Calculated properties

When the (001) surface of NiPS3 (space group C2/m) is calculated with r²SCAN+rVV10, the semilocal electron affinity is 4.65 eV and the semilocal ionisation energy is 6.20 eV. Experimentally, NiPS3 (C2/m) has an ionisation energy of 6.2 eV (UV photoelectron spectroscopy).

We ran DFT (r2SCAN) on Ti$_{6}$In$_{2}$Al$_{2}$N$_{3}$ (space group R$\bar{3}$m) and found that its density is 5.47 g/cm³, its cohesive energy is 5.33 eV/atom and its states at Fermi level is 0.381 per eV per atom.

When Li3V4O12 (space group P-1) is calculated with r²SCAN+rVV10, the bulk modulus is 88 GPa.

We ran r²SCAN+D4 on La$_{3}$C$_{12}$As$_{2}$ (space group P$\bar{3}$m1) and found that its volume is 14.3 Å³ per atom.

When Nd$_{2}$(C$_{2}$H$_{10}$N$_{2}$)(SO$_{4}$)$_{4}$ (space group P$\bar{1}$) is calculated with r²SCAN+D4, the energy of formation is -1.49 eV per atom.

We ran r²SCAN+rVV10 on a (101)-oriented NaLiMgSnSe$_{4}$ surface (space group P2$_{1}$) and found that its ionization potential is 5.58 eV.

We ran DFT (r2SCAN) on HfZr$_{2}$Pd$_{2}$ (space group P4/nmm) and found that its volume is 19.2 Å³ per atom.

When CsSc$_{3}$Ru$_{2}$Sn (space group P4/nmm) is calculated with DFT (r2SCAN), the net moment is 0.00 μB per atom.

When TlCu$_{16}$Ga$_{7}$B$_{8}$S$_{32}$ (space group P$\bar{4}$) is calculated with r²SCANh, the volume is 16.5 Å³ per atom.

When PbIn6Hf(BO3)8 (space group R-3) is calculated with DFT (r2SCAN), the net moment is 0.00 μB per atom.

We ran r²SCAN+rVV10 on a (0001)-oriented Rb$_{2}$LaSb$_{4}$O$_{12}$F surface (space group R$\bar{3}$) and found that its ionization potential is 5.56 eV.

We ran r²SCAN+D4 on VO(AsO4) (space group P4/n) and found that its volume is 11.6 Å³ per atom. As measured, VO(AsO4) (P21/c) has a volume of 11.92 Å³/atom (298 K, diffraction).

We ran hybrid DFT (HSE06) on Ni$_{2}$GeAs$_{2}$TeO$_{12}$ (space group P312) and found that its computed band gap is 4.16 eV.

We ran r²SCAN+rVV10 on YZr$_{4}$O$_{9}$ (space group P1) and found that its energy of formation is -3.70 eV per atom.

When Rb$_{2}$Sr$_{2}$Nb$_{3}$O$_{10}$ (space group I4/mmm) is calculated with r²SCAN+rVV10, the bulk modulus is 113 GPa.

We ran DFT (r2SCAN) on a (10$\bar{1}$)-oriented Pb$_{4}$PtIr$_{3}$O$_{14}$ surface (space group C2/m) and found that its surface energy is 1.18 J/m².

We ran hybrid DFT (HSE06) on Sr$_{5}$AgAs$_{3}$ (space group P6$_{3}$/mcm) and found that its energy of formation is -1.00 eV per atom.

We ran DFT (r2SCAN) on Ag$_{2}$TiAl (space group P2/m) and found that its shear modulus is 44 GPa and its Young's modulus is 116 GPa.

We ran hybrid DFT (HSE06) on MnGe$_{2}$O$_{6}$ (space group P4$_{2}$/mnm) and found that its computed band gap is 3.00 eV.

We ran r²SCAN+U on CsBa$_{14}$GdNi$_{16}$O$_{32}$ (space group Pm) and found that its energy of formation is -1.98 eV per atom.

We ran RPBE on a (110)-oriented tetragonal WSi$_{2}$ surface (space group I4/mmm) (slab: large) and found that its adsorption energy of C by RPBE is 1.85 eV, its adsorption energy of O by RPBE is -0.65 eV and its adsorption energy of C less that of O by RPBE is 2.51 eV.

When Ti$_{5}$Ge$_{4}$ (space group Pnma) is calculated with DFT (r2SCAN), the volume is 16.0 Å³ per atom.

When Cs$_{12}$As$_{4}$Se$_{11}$ (space group P1) is calculated with HSE06+D3, the energy of formation is -1.03 eV per atom.

When CaYNiGa$_{3}$ (space group I$\bar{4}$m2) is calculated with DFT (r2SCAN), the energy of formation is -0.64 eV per atom.

We ran DFT (r2SCAN) on ScAu$_{2}$In (space group P4/mmm) and found that its net moment is 0.00 μB per atom.

We ran r²SCAN+rVV10 on a (111)-oriented Th$_{3}$HfO$_{8}$ surface (space group Pm$\bar{3}$m) (remark: the crystal distorts in a learned potential) and found that its semilocal ionisation energy is 6.31 eV and its semilocal electron affinity is 2.60 eV.

We ran DFT (r2SCAN) on Na2NiGa6Al20O41 (space group Cm) and found that its volume is 9.8 Å³ per atom.

We ran DFT (r2SCAN) on a neutral vacant N site in Sr$_{24}$B$_{7}$N$_{23}$ (space group P4mm) (N-rich) and found that its defect formation energy is 0.52 eV.

We ran DFT (r2SCAN) on BaSc$_{8}$As$_{5}$Se$_{5}$ (space group P2/m) and found that its shear modulus is 42 GPa and its Young's modulus is 104 GPa.

We ran r²SCAN+rVV10 on Bi$_{7}$InS$_{12}$ (space group Pm) and found that its shear modulus is 15 GPa and its Young's modulus is 39 GPa.

We ran RPBE on the (0001) surface of Mg6CdBi (space group P-6m2) and found that its adsorption energy of whole H2O in RPBE is -0.25 eV.

We ran DFT (r2SCAN) on Si39C41 (space group P-4) and found that its energy of formation is -0.25 eV per atom.